* rhombohedral Rb₂CdSnBr₆ (No. 146): GGA-PBEsol V/N 34 A^3/atom
* Mg2ZrTi (P4mm): GGA-PBEsol V/N 21 A^3/atom
* tetragonal Mg₄Bi₂O (No. 139): GGA-PBEsol V/N 20 A^3/atom
* K3PSe3S (Cm): GGA-PBEsol V/N 30 A^3/atom
* triclinic Cd₂Zn₄SeS₅ (No. 1), +2% uniaxial strain along [001]: PBEsol+D3 V/N 21 A^3/atom
* hexagonal RuNi₂Cu (No. 187): GGA-PBEsol V/N 12 A^3/atom
* tetragonal ordered NaMgSb₀.₅As₀.₅ (No. 129), 2 + 2 superlattice: r2SCAN+rVV10 V/N 25 A^3/atom
* monoclinic NaAuBaTeSe (No. 3), -1.6% uniaxial strain along [010]: r²SCAN V/N 33 A^3/atom
* Hf2N2Se (Immm): MACE-MPA-0+D3(BJ) (machine-learned potential) V/N 17 A^3/atom
* orthorhombic Y₂Ir₂In (No. 71), +1.5% biaxial strain in the (100) plane: PET-OMAD-S (machine-learned potential) V/N 21 A^3/atom
* trigonal GaB₂P₃ (No. 156), +0.8% biaxial strain in the (0001) plane: WC V/N 14 A^3/atom
* monoclinic ordered MgSbS₂Br₀.₅Cl₀.₅ (No. 8): LDA V/N 21 A^3/atom
* tetragonal ZrTaNb₂Ge₂ (No. 99): r²SCAN V/N 18 A^3/atom
* tetragonal Be₂PbSiP₄ (No. 82): PET-OMat-S (machine-learned potential) V/N 19 A^3/atom
* tetragonal AgAlSiS₄ (No. 82): LDA V/N 20 A^3/atom
* orthorhombic BaAu₂P₄ (No. 70), -1% biaxial strain in the (010) plane: r²SCAN V/N 23 A^3/atom [measured: unstrained BaAu2P4 (Fddd): volume = 22.54 Å³/atom (293 K, diffraction)]